{"formula": "Pb2HfZrO6", "sg": "R3m", "case": "+0.5% uniaxial strain along [11-20]", "xc": "MACE-MPA-0 (machine-learned potential)", "cell volume per atom [A^3/atom]": 15}
{"formula": "LaSbSc2O6", "sg": "R32", "case": "at 4 GPa", "xc": "r²SCAN", "cell volume per atom [A^3/atom]": 13}
{"formula": "AgGaS2", "sg": "R3m", "xc": "WC", "cell volume per atom [A^3/atom]": 19, "experiment": "AgGaS2 (I-42d): volume = 21.30 Å³/atom (diffraction)"}
{"formula": "AlBN2", "sg": "P3m1", "xc": "r²SCAN", "lattice parameter along the a axis [Å]": 2.841, "length of lattice vector c [Å]": 18.68, "density [g/cm³]": 3.348, "⟨dNN⟩ [Å]": 1.664}
{"formula": "Sn2NiCo2S2", "sg": "C2/m", "xc": "PBEsol", "shortest S–X distance (X in the first shell) [Å]": 2.143, "longest S–neighbour distance in the first coordination sphere [Å]": 2.152}
{"formula": "PbTe", "case": "sheet, on the lattice of SnTe", "xc": "LDA", "theoretical lowest direct bandgap [eV]": 1.027}
{"formula": "RbBr", "sg": "Pm-3m", "case": "+1% biaxial strain in the (001) plane", "xc": "PET-OMat-S+D3(BJ) (machine-learned potential)", "strain energy [meV per atom]": 0.864, "half-trace of the in-plane stress tensor (compression negative) [GPa]": 0.390}
{"formula": "trigonal Te", "sg": "P3121", "case": "-1.6% biaxial strain in the (0001) plane", "xc": "PBE+D3(BJ)", "remark": "without LO-TO splitting", "highest-frequency Γ mode without LO–TO splitting [cm-1]": 126, "experiment": "unstrained Te (crystalline tellurium, P3121): highest zone-centre phonon = 142 cm⁻¹ (Raman scattering)"}
{"formula": "CdIn2Se2Te2", "sg": "C2", "case": "-3% uniaxial strain along [100]", "xc": "PBE", "cell volume per atom [A^3/atom]": 33}
{"formula": "InHg", "sg": "R-3m", "case": "-1.2% biaxial strain in the (0001) plane", "xc": "LDA (VWN)", "theoretical band gap Eg [eV]": 0.0, "experiment": "unstrained InHg (R-3m): band gap = 0 eV (a metal, no gap)"}
{"formula": "InGa2P3", "sg": "P63mc", "xc": "r²SCAN", "cell volume per atom [A^3/atom]": 22}
{"formula": "PtCo2VSi2", "sg": "P21/m", "xc": "SCAN", "DOS within ~0.4 eV of EF [states/eV per atom]": 0.723}
{"formula": "NaBBr4", "sg": "Cmcm", "xc": "PET-MAD-S 1.6 (machine-learned potential)", "formation energy from the elements [eV atom⁻¹]": -1.1}
{"formula": "CrHgBa3O6", "sg": "C2/c", "xc": "PBE+U", "lattice parameter along the a axis [Å]": 10.08, "lattice constant b [Å]": 10.19, "length of lattice vector c [Å]": 7.034, "interaxial angle β in the conventional cell [degrees]": 91.90}
{"formula": "ilmenite-type TaLiO3", "xc": "LDA", "hole effective mass mh* harmonically averaged over directions [m0]": 1.570}
{"formula": "ordered In0.5Ga0.5N", "sg": "P3m1", "case": "+2% biaxial strain in the (0001) plane, other dimensions held", "xc": "PBEsol", "⟨dNN⟩ [Å]": 2.016, "shortest Ga–X distance (X in the first shell) [Å]": 1.939, "longest Ga–neighbour distance in the first coordination sphere [Å]": 2.059}
{"formula": "InGaAsBi", "sg": "Pmm2", "case": "on the lattice of InGaAsSb", "xc": "PET-OMAD-S (machine-learned potential)", "shear modulus (VRH average) [GPa]": 18.36, "modulus of elasticity (Hill average) [GPa]": 49.73, "Poisson's ratio (Voigt–Reuss–Hill average)": 0.354, "longitudinal wave velocity of the polycrystalline aggregate [km s⁻¹]": 3.446, "polycrystalline shear wave velocity [km s⁻¹]": 1.636, "θD from elastic constants [K]": 179.7}
{"formula": "MoNbS4", "sg": "P-6m2", "case": "-1.5% uniaxial strain along [11-20]", "xc": "PBE+D3(BJ)", "DOS within ~0.2 eV of EF [states/eV per atom]": 0.424, "strain energy [meV per atom]": 2.514, "σ_uniaxial (tensile > 0) [GPa]": -2.901}
{"formula": "FeB", "sg": "Cmcm", "xc": "PBE", "net magnetization [Bohr magnetons per atom]": 0.6, "experiment": "FeB (Pnma): net moment = 0.55 μB/atom (from magnetic isotherms, on a polycrystal)"}
{"formula": "PbV3", "sg": "P63/mmc", "xc": "PBEsol", "remark": "without LO-TO splitting", "highest-frequency Γ mode without LO–TO splitting [cm-1]": 277}
{"formula": "TaZrC2", "sg": "R-3m", "xc": "PBE", "cell volume per atom [A^3/atom]": 12}
{"formula": "Zr2FeCuO6", "sg": "R3", "xc": "PBE", "maximum local spin moment [Bohr magnetons]": 3.716}
{"formula": "BiFe2AlO6", "sg": "R3", "case": "+2.4% shear strain between [1-100] and [0001]", "xc": "LDA", "net magnetization [Bohr magnetons per atom]": 0.0}
{"formula": "Ga3In2SbAs4", "sg": "R3m", "xc": "SevenNet-l3i5+D3(BJ) (machine-learned potential)", "shear modulus (VRH average) [GPa]": 21.87, "modulus of elasticity (Hill average) [GPa]": 58.05, "elastic stiffness constant C11 [GPa]": 86.47, "elastic stiffness constant C12 [GPa]": 39.25, "elastic stiffness constant C13 [GPa]": 38.88, "elastic stiffness constant C33 [GPa]": 96.20}
{"formula": "LiBSe2", "sg": "P3m1", "case": "+3% biaxial strain in the (0001) plane, other dimensions held", "xc": "LDA", "⟨dNN⟩ [Å]": 2.104, "shortest Se–X distance (X in the first shell) [Å]": 1.899, "longest Se–neighbour distance in the first coordination sphere [Å]": 2.266}
{"formula": "ordered Hf0.5Zr0.5O2", "sg": "Pmmn", "case": "+2% biaxial strain in the (001) plane, other dimensions held", "xc": "PBEsol", "⟨dNN⟩ [Å]": 2.084, "shortest Zr–X distance (X in the first shell) [Å]": 2.088, "longest Zr–neighbour distance in the first coordination sphere [Å]": 2.089}
{"formula": "CaLiN", "sg": "Pnma", "case": "+2% biaxial strain in the (001) plane", "xc": "PBEsol", "cell volume per atom [A^3/atom]": 14}
{"formula": "Al2GaInP4", "sg": "Pm", "case": "+1.5% uniaxial strain along [010]", "xc": "r²SCAN", "cell volume per atom [A^3/atom]": 22}
{"formula": "Hf4ZrNbN6", "sg": "P3m1", "case": "+3% biaxial strain in the (0001) plane, other dimensions held", "xc": "r²SCAN", "⟨dNN⟩ [Å]": 2.277, "shortest Nb–X distance (X in the first shell) [Å]": 2.316, "longest Nb–neighbour distance in the first coordination sphere [Å]": 2.321}
{"formula": "Sn3HfO8", "sg": "Cmmm", "case": "at 1.5 GPa", "xc": "r²SCAN", "lattice parameter along the a axis [Å]": 7.224, "lattice constant b [Å]": 10.12, "length of lattice vector c [Å]": 3.542, "density [g/cm³]": 8.500, "⟨dNN⟩ [Å]": 2.179, "shortest Hf–X distance (X in the first shell) [Å]": 2.174}
{"formula": "R8 Si", "xc": "vdW-DF-C09", "shear modulus (VRH average) [GPa]": 63.22, "modulus of elasticity (Hill average) [GPa]": 150.9, "relative energy E_rel (reference: Cmcm structure) [meV per atom]": -8.31, "Poisson's ratio (Voigt–Reuss–Hill average)": 0.193, "empirically estimated Vickers hardness [GPa]": 9.546, "longitudinal wave velocity of the polycrystalline aggregate [km s⁻¹]": 8.075, "experiment": "Si (Fd-3m): shear modulus = 66.2 GPa, Poisson's ratio = 0.27 (298 K), longitudinal speed of sound = 8.43 km/s (approximate, anisotropic); Si (cubic, Fd-3m): Knoop hardness = 1150 kgf/mm², or 11.28 GPa (298 K); Si (phase not stated): Young's modulus = 160 GPa (polycrystal, microscale structure)"}
{"formula": "BiAg5S4Cl2", "sg": "Amm2", "xc": "MACE-MPA-0 (machine-learned potential)", "formation energy from the elements [eV atom⁻¹]": -0.2}